DFT results

crystal & space group & case & theory & remark & me* [mₑ] & experiment \\
\hline
TiSnS4 & P3m1 & at 0.5 GPa & GLLB-SC & - & 0.80 & - \\
NaNbSe2 & P63/mmc, No. 194 & (0001) biaxial strain, ε = -2.4% & DFT-LDA & - & 0.43 & - \\
Li5AgO2S & P4/mmm, No. 123 & under uniaxial strain of +1.5% in the [100] direction, other dimensions fixed & DFT (PBEsol) & doubtful & 0.76 & - \\
α-LiAlO2 & - & (0001) biaxial strain, ε = +0.75% & DFT (PBE) & - & 0.51 & - \\
SbCl3 & R-3, No. 148 & 1 GPa & DFT-LDA & - & 1.19 & - \\
In2SeS & P-3m1, No. 164 & - & PBE+D3(BJ) & - & 0.10 & - \\
MgZnCl4 & C2/m & +3.6% biaxial strain in the (100) plane & DFT-LDA & - & 0.40 & - \\
ZnSnO2 & P4mm & - & DFT-LDA & - & 0.47 & - \\
LiInBr2 & P4/mmm, No. 123 & - & DFT (PBE) & - & 0.33 & - \\
CdIn2Se2Te2 & C2 & -3% uniaxial strain along [100] & DFT-LDA & - & 0.07 & - \\
Ge3Si3N8 & Imm2 & - & DFT-LDA & - & 0.36 & - \\
ScAl5N6 & C2/m, No. 12 & +2% axial strain in the [010] direction & mBJ & - & 0.62 & - \\
Zn2InAl3O8 & Cm, No. 8 & (100) biaxial strain, ε = -1.5% & DFT (PBE) & - & 0.29 & - \\
BiSbSTe2 & R3m, No. 160 & +2% biaxial strain in (0001), no Poisson relaxation & DFT-LDA & doubtful: the gap is so narrow that the bands may be inverted & 0.12 & - \\
Sr2ZrSnO6 & C2/m, No. 12 & - & DFT-LDA & - & 0.50 & - \\
SnBr4 & P21/c, No. 14 & +1.5% [010]/[001] shear strain & r2SCAN+D3(BJ) & - & 0.73 & - \\
ScTaO4 & P21, No. 4 & - & DFT-LDA & - & 1.89 & - \\
ZnSiN2 & P3m1, No. 156 & - & revPBE & - & 0.21 & - \\
InAlN2 & Cm, No. 8 & - & DFT (r2SCAN) & - & 0.20 & - \\
Na4H3F & Pm-3m, No. 221 & +0.5% axial strain in the [110] direction & rev-vdW-DF2 & - & 0.42 & - \\
Na2BiNbO6 & R3, No. 146 & - & DFT (r2SCAN) & - & 0.43 & - \\
La2ScAlO6 & P4/mmm & - & DFT-LDA & - & 0.56 & - \\
cubic K2TeCl6 & - & 4 GPa & DFT (PBE) & - & 0.45 & - \\
Al3P2As & P3m1, No. 156 & - & DFT-LDA & - & 0.32 & - \\
Cu2ClI & P3m1, No. 156 & - & DFT (PBEsol) & - & 0.19 & - \\
GeSi2N4 & P21/m & +2% biaxial strain in the (001) plane & vdW-DF & - & 0.49 & - \\
InGaP2 & P3m1 & - & DFT (PBE) & - & 0.06 & InGaP2 (alloy, F-43m): electron mass 0.092 m_e (film, optically detected cyclotron resonance) \\
BaCu2O2 & I41/amd & -3% biaxial strain in the (100) plane & DFT (PBE) & - & 0.34 & - \\
RbScHf2O6 & Amm2 & at 7.5 GPa & GLLB-SC & - & 1.78 & - \\
BaPbTi2O6 & Amm2, No. 38 & - & DFT (PBEsol) & - & 0.75 & - \\
SiO2 & Cc, No. 9 & -2.4% axial strain in the [010] direction & DFT (r2SCAN) & - & 0.54 & SiO2 (amorphous): electron mass 0.5 m_e (film, tunnelling effective mass, thermally grown thin oxide, Fowler-Nordheim tunnelling) \\
ZrSi2N4 & Pm & -3.6% uniaxial strain along [010], other dimensions held & DFT (PBE) & doubtful: the k-points may have missed a band edge, or a crossing of bands & 1.08 & - \\